Simulation summary

Calculations on LaBeThN3 in P21/m with DFT-HSE06 yield a computed Eg (direct) of 1.48 eV, a bandgap calculated with spin–orbit coupling (SOC) of 1.23 eV and a computed min. direct gap (incl. SOC) of 1.47 eV.
With r2SCAN+rVV10, we obtain for CHAgO₂ in Pccn a computed Eg (direct) of 3.04 eV.
Calculations on CsCrSnF6 in Cm with DFT-HSE06 yield a computed Eg (direct) of 5.02 eV and a bandgap calculated with spin–orbit coupling (SOC) of 4.94 eV.
Calculations on CeCsPo₂ in R3̄m with DFT-HSE06 yield a computed Eg (direct) of 2.07 eV.
With DFT-HSE06, we obtain for SnHgAg₂Te₂Se₂ in C2 a computed Eg (direct) of 0.45 eV, a bandgap calculated with spin–orbit coupling (SOC) of 0.28 eV and a computed min. direct gap (incl. SOC) of 0.28 eV.
Calculations on Zr₂HfMg₃N₆ in C2/m with DFT-HSE06 yield a computed Eg (direct) of 2.41 eV, a bandgap calculated with spin–orbit coupling (SOC) of 2.04 eV and a computed min. direct gap (incl. SOC) of 2.40 eV.
With DFT-HSE06, we obtain for W₂MnLa₂Ba₂O₁₂ in R3̄m a computed Eg (direct) of 2.49 eV and a bandgap calculated with spin–orbit coupling (SOC) of 2.46 eV.
Calculations on Zr₂ON₂ in P1 with DFT-r2SCAN yield a computed Eg (direct) of 2.17 eV.
Calculations on Ba2CaMoO6 in Fm-3m with GW (G₀W₀@r2SCAN) yield a computed Eg (direct) of 3.93 eV, a VBM quasiparticle weight Z of 0.74, a quasiparticle residue at the bottom of the conduction band of 0.79, a bandgap calculated with spin–orbit coupling (SOC) of 3.86 eV and a computed min. direct gap (incl. SOC) of 3.93 eV.
Calculations on ZrRbFr₂OF₅ in I4mm with DFT-r2SCAN yield a computed Eg (direct) of 5.13 eV, a bandgap calculated with spin–orbit coupling (SOC) of 5.10 eV and a computed min. direct gap (incl. SOC) of 5.11 eV.
Calculations on SrTlBr₃ in P2₁/m with DFT-HSE06 yield a computed Eg (direct) of 4.54 eV, a bandgap calculated with spin–orbit coupling (SOC) of 4.21 eV and a computed min. direct gap (incl. SOC) of 4.33 eV.
With DFT-HSE06, we obtain for MgBiIO₆ in P312 a computed Eg (direct) of 3.08 eV, a bandgap calculated with spin–orbit coupling (SOC) of 2.47 eV and a computed min. direct gap (incl. SOC) of 2.49 eV.
With DFT-HSE06, we obtain for Rb2LiPdF6 in I4/mmm a computed Eg (direct) of 2.85 eV.
With DFT-HSE06, we obtain for C₂H₁₂N₂O₇P₂ in P1̄ a computed Eg (direct) of 7.61 eV and a bandgap calculated with spin–orbit coupling (SOC) of 7.54 eV.
Calculations on AuFr₄Cl₃ in Cmmm with r2SCAN+rVV10 yield a computed Eg (direct) of 3.56 eV, a bandgap calculated with spin–orbit coupling (SOC) of 3.24 eV and a computed min. direct gap (incl. SOC) of 3.46 eV.
Calculations on BaAsSe₂ in C2 with DFT-HSE06 yield a computed Eg (direct) of 1.99 eV and a bandgap calculated with spin–orbit coupling (SOC) of 1.90 eV.
Calculations on C₁₂H₁₄N₂O₃S₃ in P1̄ with DFT-HSE06 yield a computed Eg (direct) of 3.46 eV and a bandgap calculated with spin–orbit coupling (SOC) of 3.40 eV.
With DFT-HSE06, we obtain for AgNiF4 in P21/c a computed Eg (direct) of 2.23 eV.
With DFT-HSE06, we obtain for K₄U₃O₁₆As₂ in P2₁/c a computed Eg (direct) of 4.00 eV, a bandgap calculated with spin–orbit coupling (SOC) of 3.58 eV and a computed min. direct gap (incl. SOC) of 3.62 eV.
Calculations on MoGaLi₂F₈ in Cmmm with DFT-HSE06 yield a computed Eg (direct) of 4.47 eV.
Calculations on Ti₂LiNa₃O₆ in C2/m with DFT-HSE06 yield a computed Eg (direct) of 4.95 eV and a bandgap calculated with spin–orbit coupling (SOC) of 4.83 eV.
With DFT-HSE06, we obtain for V₃SrCs₂F₁₂ in C2/m a computed Eg (direct) of 1.03 eV.
With DFT-HSE06, we obtain for ReCa₃Na₃O₈ in R3̄m a computed Eg (direct) of 2.79 eV, a bandgap calculated with spin–orbit coupling (SOC) of 2.62 eV and a computed min. direct gap (incl. SOC) of 2.62 eV.
With r2SCAN+U, we obtain for Na2TlMnO4 in P2/m a computed Eg (direct) of 0.74 eV and a bandgap calculated with spin–orbit coupling (SOC) of 0.74 eV.
With DFT-HSE06, we obtain for TiScO₃ in R3̄ a computed Eg (direct) of 2.36 eV.
Calculations on calcium manganese germanium garnet in I4₁/a with r2SCAN+U yield a computed Eg (direct) of 1.36 eV.
With DFT-HSE06, we obtain for Ag₃Na₃P₂ in R3̄m a computed Eg (direct) of 1.09 eV and a bandgap calculated with spin–orbit coupling (SOC) of 0.78 eV.
With GW (G₀W₀@r2SCAN), we obtain for NaIO₂F₂ in Cmcm a computed Eg (direct) of 7.72 eV, a VBM quasiparticle weight Z of 0.78, a quasiparticle residue at the bottom of the conduction band of 0.83, a bandgap calculated with spin–orbit coupling (SOC) of 7.55 eV and a computed min. direct gap (incl. SOC) of 7.63 eV.
Calculations on RhCrCs₂S₄ in C2/c with r2SCAN+rVV10 yield a computed Eg (direct) of 0.23 eV.
Calculations on CdK₄P₂ in R3̄m with DFT-HSE06 yield a computed Eg (direct) of 1.62 eV and a bandgap calculated with spin–orbit coupling (SOC) of 1.52 eV.
With DFT-HSE06, we obtain for strontium tantalum oxynitride in Ima2 a computed Eg (direct) of 1.85 eV, a bandgap calculated with spin–orbit coupling (SOC) of 1.76 eV and a computed min. direct gap (incl. SOC) of 1.76 eV. As measured, SrTaO2N (perovskite, I4/mcm) has an optical gap of 2.1 eV (powder, from absorption onset wavelength, diffuse reflectance). As measured, SrTaO2N (tetragonal perovskite, I4/mcm) has a band gap of 2.1 eV (powder, diffuse reflectance).
Calculations on Ca6N2Se3 in R-3c with DFT-HSE06 yield a computed Eg (direct) of 2.67 eV and a bandgap calculated with spin–orbit coupling (SOC) of 2.66 eV.